{"formula": "Mg2Y3CrS8", "sg": "No. 166", "case": "neutral H at an interstitial site, 28-atom supercell", "xc": "DFT (PBEsol)", "computed maximum gap around the Fermi energy [eV]": 0.848, "computed gap between the highest occupied and lowest unoccupied levels [eV]": 0.000}
{"formula": "Y4RuPt3", "sg": "No. 123", "xc": "HSE06 hybrid DFT", "computed energy band gap [eV]": 0.0}
{"formula": "BaSi2", "sg": "P4332", "xc": "DFT-LDA", "remark": "doubtful: the k-points may have missed a band edge, or a crossing of bands", "computed gap between the highest occupied and lowest unoccupied levels [eV]": 0.126}
{"formula": "CoPt", "sg": "No. 11", "expt.": "CoPt (P4/mmm): volume = 13.34 Å³/atom (diffraction)", "xc": "PET-OMat-S (machine-learned potential)", "V/N [Å³ per atom]": 13}
{"formula": "Fe2Sn13", "sg": "P-1", "case": "(100) surface, 13.6 Å film", "xc": "DFT-LDA", "remark": "doubtful: it includes the strain energy of another functional's geometry", "surface energy per unit area [J m⁻²]": 0.6}
{"formula": "LaPd6Bi", "sg": "No. 123", "case": "Li atom occupying a Pd lattice site (next to 4 La and 8 Pd), 1-in-24 replacement", "xc": "HSE06 hybrid DFT", "energy of substitution [eV]": 0.8}
{"formula": "ScCoFeGe2", "sg": "I-4m2", "case": "Zn substituting for Fe, 1 in 5", "xc": "r2SCAN meta-GGA", "energy of substitution [eV]": 0.1}
{"formula": "W2MoVTe8", "sg": "P3m1", "case": "neutral V-on-W antisite (site 1 of 2), 36-atom cell", "xc": "HSE06 hybrid DFT", "remark": "doubtful: the moment doesn't fit the electron count, so bands are partly filled on this k-mesh", "computed gap between the highest occupied and lowest unoccupied levels [eV]": 0.000, "total spin moment m_s of the cell [Bohr magnetons]": 3.5, "highest spin moment of any atom [Bohr magnetons]": 1.460}
{"formula": "RhNi", "sg": "I41/amd", "case": "(100) surface, 9.0 Å film", "xc": "r2SCAN meta-GGA", "remark": "doubtful: a missing or small moment may come from starting with too little spin, or none", "DOS within ~0.2 eV of E_F [states/eV per atom]": 1.778}
{"formula": "Ca4IrO6", "sg": "No. 167", "expt.": "ordered moment = 0.42 μB (for Ir, 4 K, neutron powder diffraction)", "xc": "B1WC", "computed maximum gap around the Fermi energy [eV]": 2.581, "highest spin moment of any atom [Bohr magnetons]": 0.649}
{"formula": "ZrSSe(010)", "sg": "No. 62", "case": "d_slab = 7.7 Å", "xc": "DFT (PBEsol)", "ionization potential (IP) [eV]": 5.5}
{"formula": "Sc3RuGa2Al3", "sg": "No. 189", "xc": "vdW-DF", "formation energy [eV/atom]": -0.7}
{"formula": "Ca2TiPt3Si4", "sg": "No. 115", "case": "neutral Ca vacancy, 30-atom supercell", "xc": "DFT (PBEsol)", "DOS within ~0.4 eV of E_F [states/eV per atom]": 0.535}
{"formula": "W3Ag", "sg": "Immm", "case": "(010) surface, 8.8 Å film", "xc": "PET-OMat-S (machine-learned potential)", "surface energy per unit area [J m⁻²]": 2.3}
{"formula": "WPt5(010)", "sg": "No. 65", "case": "d_slab = 5.9 Å", "xc": "r2SCAN meta-GGA", "computed energy band gap [eV]": 0.0}
{"formula": "TaMo4Se10", "sg": "No. 1", "xc": "rVV10", "a [Å]": 5.884, "lattice constant b [Å]": 6.726, "length of lattice vector c [Å]": 8.995}